Simulation summary

Task: estimate the MACE-MPA-0 (machine-learned potential) result for Cr3WSb8 (space group P422, no. 89).
Answer: Voigt–Reuss–Hill shear modulus 35.44 GPa, E_Hill 89.89 GPa, max. Γ phonon freq. (computed cell) 160.0 cm-1, alloy formation enthalpy from the I4/mcm parent compounds CrSb2 and WSb2 -12.47 meV atom⁻¹, polycrystalline Poisson's ratio ν (Hill average) 0.268 and v_L (polycrystal) 3.593 km/s

Q: What does PET-MAD-S 1.6 (machine-learned potential) give for HfVAl2 (space group I4/mmm)?
A: The Voigt–Reuss–Hill shear modulus is 43.60 GPa, the E_Hill is 117.4 GPa, the elastic stiffness coefficient c11 is 145.3 GPa, the elastic stiffness coefficient c12 is 135.5 GPa, the elastic stiffness coefficient c13 is 101.2 GPa and the elastic stiffness coefficient c33 is 178.2 GPa.

Task: estimate the EAM (force field) result for Ta2AlW6Ti3 (space group Imm2, no. 44).
Answer: Voigt–Reuss–Hill shear modulus 88.51 GPa, E_Hill 232.2 GPa, max. Γ phonon freq. (computed cell) 306.5 cm-1, alloy formation enthalpy from the Imm2 parent compounds TaW2Ti and AlW2Ti 8.515 meV atom⁻¹, polycrystalline Poisson's ratio ν (Hill average) 0.312 and v_L (polycrystal) 4.907 km/s

Task: estimate the PET-OMAD-S (machine-learned potential) result for LaAuGa6 (space group P4/mmm, no. 123).
Answer: Voigt–Reuss–Hill shear modulus 15.56 GPa, E_Hill 43.58 GPa, elastic stiffness coefficient c11 80.86 GPa, elastic stiffness coefficient c12 75.38 GPa, elastic stiffness coefficient c13 59.33 GPa and elastic stiffness coefficient c33 108.1 GPa

Q: What does MACE-MPA-0 (machine-learned potential) give for Li2TlAsBr6 (space group R-3)?
A: The Voigt–Reuss–Hill shear modulus is 7.53 GPa, the E_Hill is 19.28 GPa, the elastic stiffness coefficient c11 is 32.14 GPa, the elastic stiffness coefficient c12 is 9.82 GPa, the elastic stiffness coefficient c13 is 7.31 GPa and the elastic stiffness coefficient c33 is 21.73 GPa.

Task: estimate the MACE-MPA-0 (machine-learned potential) result for TiAu4Al (space group Cmmm, no. 65).
Answer: Voigt–Reuss–Hill shear modulus 50.90 GPa, E_Hill 138.2 GPa, polycrystalline Poisson's ratio ν (Hill average) 0.358, v_L (polycrystal) 4.031 km/s, transverse wave speed c_T in a polycrystalline solid 1.898 km/s and Θ_D (elastic) 247.8 K

Task: estimate the PBEsol result for K2NaI2Br (space group Immm, no. 71).
Answer: Voigt–Reuss–Hill shear modulus 7.23 GPa, E_Hill 18.53 GPa, max. Γ phonon freq. (computed cell) 140.4 cm-1, polycrystalline Poisson's ratio ν (Hill average) 0.282, v_L (polycrystal) 2.719 km/s and transverse wave speed c_T in a polycrystalline solid 1.499 km/s

Q: What does PBEsol give for Ba2SnPbO6 (space group C2/m, no. 12)?
A: The Voigt–Reuss–Hill shear modulus is 44.02 GPa, the E_Hill is 118.4 GPa, the max. Γ phonon freq. (computed cell) is 660.2 cm-1, the polycrystalline Poisson's ratio ν (Hill average) is 0.345, the v_L (polycrystal) is 4.888 km/s and the transverse wave speed c_T in a polycrystalline solid is 2.376 km/s.

Task: estimate the PET-OMat-S (machine-learned potential) result for LaZn2P2 (space group I4/mmm, no. 139).
Answer: Voigt–Reuss–Hill shear modulus 33.78 GPa, E_Hill 88.70 GPa, elastic stiffness coefficient c11 151.3 GPa, elastic stiffness coefficient c12 58.35 GPa, elastic stiffness coefficient c13 39.60 GPa and elastic stiffness coefficient c33 137.4 GPa

Task: estimate the PBEsol result for SrSnO3 (strontium stannate) (space group R-3, no. 148).
Answer: Voigt–Reuss–Hill shear modulus 47.04 GPa, E_Hill 124.6 GPa, elastic stiffness coefficient c11 212.6 GPa, elastic stiffness coefficient c12 115.7 GPa, elastic stiffness coefficient c13 71.03 GPa and elastic stiffness coefficient c33 154.9 GPa

Task: estimate the SevenNet-l3i5 (machine-learned potential) result for W3Fe (space group Cmmm, no. 65) (remark: doubtful: it relaxed to a cell whose proportions differ from the given one's by over 8%).
Answer: Voigt–Reuss–Hill shear modulus 95.39 GPa, E_Hill 261.2 GPa, polycrystalline Poisson's ratio ν (Hill average) 0.369, v_L (polycrystal) 5.135 km/s, transverse wave speed c_T in a polycrystalline solid 2.338 km/s and Θ_D (elastic) 322.2 K

Task: estimate the PET-OMat-S (machine-learned potential) result for MoAu2Cu (space group P4/mmm, no. 123).
Answer: Voigt–Reuss–Hill shear modulus 45.56 GPa, E_Hill 125.0 GPa, elastic stiffness coefficient c11 225.2 GPa, elastic stiffness coefficient c12 128.9 GPa, elastic stiffness coefficient c13 143.6 GPa and elastic stiffness coefficient c33 181.6 GPa

Task: estimate the PET-OMat-S (machine-learned potential) result for PtNiCuAl3 (space group P4mm, no. 99).
Answer: Voigt–Reuss–Hill shear modulus 41.82 GPa, E_Hill 114.7 GPa, elastic stiffness coefficient c11 160.1 GPa, elastic stiffness coefficient c12 143.3 GPa, elastic stiffness coefficient c13 135.5 GPa and elastic stiffness coefficient c33 190.5 GPa

Task: estimate the EAM (force field) result for TaNi5 (space group Cmmm, no. 65).
Answer: Voigt–Reuss–Hill shear modulus 89.13 GPa, E_Hill 233.3 GPa, polycrystalline Poisson's ratio ν (Hill average) 0.309, v_L (polycrystal) 5.330 km/s, transverse wave speed c_T in a polycrystalline solid 2.802 km/s and Θ_D (elastic) 412.5 K

Q: What does MACE-MPA-0 (machine-learned potential) give for B3N2P (space group Imm2, no. 44)?
A: The Voigt–Reuss–Hill shear modulus is 108.3 GPa, the E_Hill is 275.1 GPa, the polycrystalline Poisson's ratio ν (Hill average) is 0.271, the estimated Vickers hardness (empirical correlation) is 16.35 GPa, the v_L (polycrystal) is 10.48 km/s and the transverse wave speed c_T in a polycrystalline solid is 5.879 km/s.

In experiments on HgTe (F-43m) at ambient pressure, the shear modulus is 14.7 GPa, the Young's modulus is 39.4 GPa (290 K, Hill average from single-crystal stiffnesses) and the Poisson's ratio is 0.35 (290 K, Hill average from single-crystal stiffnesses). In experiments on HgTe (zinc blende, F-43m) at ambient pressure, the C44 is 21.1 GPa (300 K). In experiments on HgTe (zincblende, F-43m) at ambient pressure, the C11 is 54.8 GPa (290 K) and the C12 is 38.1 GPa (290 K).
Q: What does PBEsol give for HgTe (space group F-43m) (at 2 GPa)?
A: The Voigt–Reuss–Hill shear modulus is 13.42 GPa, the E_Hill is 37.07 GPa, the elastic stiffness coefficient c11 is 61.64 GPa, the elastic stiffness coefficient c12 is 47.06 GPa, the elastic stiffness coefficient c44 is 20.18 GPa and the polycrystalline Poisson's ratio ν (Hill average) is 0.381.

Task: estimate the PET-MAD-S 1.6 (machine-learned potential) result for In2SnSe5 (space group P1, no. 1).
Answer: Voigt–Reuss–Hill shear modulus 10.45 GPa, E_Hill 25.89 GPa, polycrystalline Poisson's ratio ν (Hill average) 0.239, v_L (polycrystal) 2.567 km/s, transverse wave speed c_T in a polycrystalline solid 1.504 km/s and Θ_D (elastic) 154.2 K

Q: What does PET-OMAD-S (machine-learned potential) give for SrMgCu2Cd2 (space group P-3m1)?
A: The Voigt–Reuss–Hill shear modulus is 17.81 GPa, the E_Hill is 47.06 GPa, the elastic stiffness coefficient c11 is 95.94 GPa, the elastic stiffness coefficient c12 is 54.16 GPa, the elastic stiffness coefficient c13 is 32.97 GPa and the elastic stiffness coefficient c33 is 35.97 GPa.

Q: What does MACE-MPA-0 (machine-learned potential) give for MgHf2Zn (space group P4mm)?
A: The Voigt–Reuss–Hill shear modulus is 43.26 GPa, the E_Hill is 109.5 GPa, the elastic stiffness coefficient c11 is 148.1 GPa, the elastic stiffness coefficient c12 is 36.12 GPa, the elastic stiffness coefficient c13 is 60.93 GPa and the elastic stiffness coefficient c33 is 95.89 GPa.

Task: estimate the SevenNet-0 (machine-learned potential) result for Mg2Cd2Zn2Te5S (space group C2).
Answer: Voigt–Reuss–Hill shear modulus 12.55 GPa, E_Hill 34.08 GPa, polycrystalline Poisson's ratio ν (Hill average) 0.358, v_L (polycrystal) 3.461 km/s, transverse wave speed c_T in a polycrystalline solid 1.627 km/s and Θ_D (elastic) 172.9 K

Task: estimate the PBEsol result for K2TiF4Cl2 (space group C2/m, no. 12).
Answer: Voigt–Reuss–Hill shear modulus 9.75 GPa, E_Hill 24.90 GPa, max. Γ phonon freq. (computed cell) 590.8 cm-1, polycrystalline Poisson's ratio ν (Hill average) 0.277, v_L (polycrystal) 3.475 km/s and transverse wave speed c_T in a polycrystalline solid 1.929 km/s

Q: What does PET-OMAD-S (machine-learned potential) give for In4AsP3 (space group Pm-3m, no. 221)?
A: The Voigt–Reuss–Hill shear modulus is 35.70 GPa, the E_Hill is 92.71 GPa, the max. Γ phonon freq. (computed cell) is 244.7 cm-1, the alloy formation enthalpy from the Fm-3m parent compounds InP and InAs is 11.26 meV atom⁻¹, the polycrystalline Poisson's ratio ν (Hill average) is 0.298 and the v_L (polycrystal) is 4.468 km/s.

Q: What does PET-OMAD-S+D3(BJ) (machine-learned potential) give for Ba3Mg2As4 (space group C2/m)?
A: The Voigt–Reuss–Hill shear modulus is 27.16 GPa, the E_Hill is 67.85 GPa, the polycrystalline Poisson's ratio ν (Hill average) is 0.249, the v_L (polycrystal) is 3.987 km/s, the transverse wave speed c_T in a polycrystalline solid is 2.305 km/s and the Θ_D (elastic) is 252.6 K.

Q: What does PET-OMat-S (machine-learned potential) give for MgYPd4 (space group F-43m, no. 216)?
A: The Voigt–Reuss–Hill shear modulus is 50.26 GPa, the E_Hill is 132.2 GPa, the elastic stiffness coefficient c11 is 170.0 GPa, the elastic stiffness coefficient c12 is 93.57 GPa, the elastic stiffness coefficient c44 is 60.36 GPa and the polycrystalline Poisson's ratio ν (Hill average) is 0.315.

Q: What does PET-OMat-S (machine-learned potential) give for Ta3IrGa5 (space group P-62m, no. 189)?
A: The Voigt–Reuss–Hill shear modulus is 33.67 GPa, the E_Hill is 94.22 GPa, the elastic stiffness coefficient c11 is 184.1 GPa, the elastic stiffness coefficient c12 is 157.4 GPa, the elastic stiffness coefficient c13 is 120.2 GPa and the elastic stiffness coefficient c33 is 239.4 GPa.

Task: estimate the PBEsol result for Ba2SrIn2As3P (space group Cm, no. 8).
Answer: Voigt–Reuss–Hill shear modulus 20.86 GPa, E_Hill 53.61 GPa, max. Γ phonon freq. (computed cell) 238.7 cm-1, alloy formation enthalpy from the C2/m parent compounds Ba2SrIn2As4 and Ba2SrIn2P4 4.387 meV atom⁻¹, polycrystalline Poisson's ratio ν (Hill average) 0.285 and v_L (polycrystal) 3.562 km/s

Q: What does PET-OMAD-S (machine-learned potential) give for TaCuGa2 (space group P4/mmm)?
A: The Voigt–Reuss–Hill shear modulus is 65.42 GPa, the E_Hill is 169.6 GPa, the elastic stiffness coefficient c11 is 204.8 GPa, the elastic stiffness coefficient c12 is 103.7 GPa, the elastic stiffness coefficient c13 is 101.8 GPa and the elastic stiffness coefficient c33 is 223.9 GPa.

Task: estimate the PET-OMAD-S (machine-learned potential) result for NbRh2Zn (space group I4/mmm, no. 139).
Answer: Voigt–Reuss–Hill shear modulus 81.21 GPa, E_Hill 216.2 GPa, elastic stiffness coefficient c11 279.5 GPa, elastic stiffness coefficient c12 165.1 GPa, elastic stiffness coefficient c13 187.4 GPa and elastic stiffness coefficient c33 286.7 GPa

Q: What does PET-OMAD-S (machine-learned potential) give for SrAl2S4 (strontium thioaluminate) (space group I422, no. 97)?
A: The Voigt–Reuss–Hill shear modulus is 23.27 GPa, the E_Hill is 58.29 GPa, the elastic stiffness coefficient c11 is 60.38 GPa, the elastic stiffness coefficient c12 is 22.26 GPa, the elastic stiffness coefficient c13 is 20.59 GPa and the elastic stiffness coefficient c33 is 119.4 GPa.

Q: What does MACE-MPA-0 (machine-learned potential) give for HfTa3Ti6Ir2 (space group R3m, no. 160)?
A: The Voigt–Reuss–Hill shear modulus is 54.58 GPa, the E_Hill is 145.6 GPa, the max. Γ phonon freq. (computed cell) is 231.0 cm-1, the alloy formation enthalpy from the R-3m parent compounds Ta2Ti3Ir and Hf2Ti3Ir is -4.451 meV atom⁻¹, the polycrystalline Poisson's ratio ν (Hill average) is 0.334 and the v_L (polycrystal) is 4.410 km/s.

Task: estimate the MACE-MPA-0+D3(BJ) (machine-learned potential) result for La2SeSO6Cl2 (space group Pm, no. 6).
Answer: Voigt–Reuss–Hill shear modulus 13.71 GPa, E_Hill 36.84 GPa, max. Γ phonon freq. (computed cell) 932.1 cm-1, polycrystalline Poisson's ratio ν (Hill average) 0.344, v_L (polycrystal) 4.149 km/s and transverse wave speed c_T in a polycrystalline solid 2.024 km/s

Task: estimate the PET-OMAD-S (machine-learned potential) result for TaNbAu3 (space group Cmcm, no. 63).
Answer: Voigt–Reuss–Hill shear modulus 56.43 GPa, E_Hill 153.2 GPa, max. Γ phonon freq. (computed cell) 191.4 cm-1, alloy formation enthalpy from the I4/mmm parent compounds Nb2Au3 and Ta2Au3 -3.426 meV atom⁻¹, polycrystalline Poisson's ratio ν (Hill average) 0.358 and v_L (polycrystal) 3.879 km/s